DFT results

Q: What does DFT-PBE give for Cr3TiSi4 (R3)?
A: The volume per atom is 12.8 A^3/atom.

Q: What does PET-OMat-S (machine-learned potential) give for NbSiP (P4/nmm)?
A: The volume per atom is 15.3 A^3/atom.

Task: estimate the MACE-MPA-0 (machine-learned potential) result for BaSnTi2O6 (Pmm2) (remark: doubtful: it relaxed to a cell whose proportions differ from the given one's by over 8%).
Answer: volume per atom 15.2 A^3/atom

Q: What does PET-OMAD-S+D3(BJ) (machine-learned potential) give for In2AlAsSb2 (Imm2) ((100) in-plane biaxial strain of +2.4%)?
A: The volume per atom is 30.1 A^3/atom.

Task: estimate the PET-OMAD-S (machine-learned potential) result for ScInN2 (C2/m).
Answer: volume per atom 11.9 A^3/atom

Q: What does DFT-PBEsol give for nickel germanate (Fd-3m) ((001) in-plane biaxial strain of -0.75%)?
A: The volume per atom is 9.8 A^3/atom.

Task: estimate the vdW-DF-cx result for tin antimonide (P6/mmm).
Answer: volume per atom 27.7 A^3/atom
In the lab, SnSb (Fm-3m) shows a volume of 28.79 Å³/atom (diffraction).

Task: estimate the SevenNet-l3i5 (machine-learned potential) result for ordered Ba0.75Sr0.25Si2 (Cmmm).
Answer: volume per atom 25.0 A^3/atom